Computed values

Formula & Symmetry & System & experimental value & Theory & Result \\
\hline
ScTi2B2N2 & P-6m2 & - & - & r²SCAN & D_calc 4.72 g/cm3; formation energy ΔEcp relative to the most competing phases 48 meV per atom; cohesive energy Ec 6.66 eV per atom; density of states at the Fermi energy 0.15 per eV per atom \\
LiAlO2 & Pnma & compare: structure & LiAlO2 (P41212): volume 10.52 Å³/atom (diffraction), formation enthalpy -1190 kJ/mol, or -3.08 eV/atom (298 K, Kubaschewski's thermochemical tables) & GGA-PBEsol & volume calculated with the PBEsol functional 7.77 Å3/atom; energy of formation ΔEf (GGA-PBEsol) -2.748 eV per atom \\
ZnBe2V2O8 & P-3 & temperature: 300 & - & HSE06 & κph at 300 K along the most thermally conductive direction, from the BTE at the HSE06 level 6.49 W m-1 K-1; isotopically pure mean κL at 300 K (HSE06, BTE) 6.10 W m-1 K-1; proportion of heat-carrying phonon scattering due to 4-phonon interactions at 300 K (Peierls-Boltzmann equation, HSE06 hybrid functional) 11.3 %; phonon mean free path at which the normalized cumulative κL reaches 0.5 (BTE with HSE06, T = 300 K) 18.9 nm; κL along a at 300 K (HSE06, BTE) 6.49 W m-1 K-1; lattice contribution to the thermal conductivity along b at 300 K (Boltzmann transport, HSE06 hybrid functional) 6.49 W m-1 K-1 \\
CaC2 & I4/mmm & - & CaC2 (P-1): volume 16.32 Å³/atom (diffraction) & r²SCAN & mean atomic volume 15.9 Å3/atom \\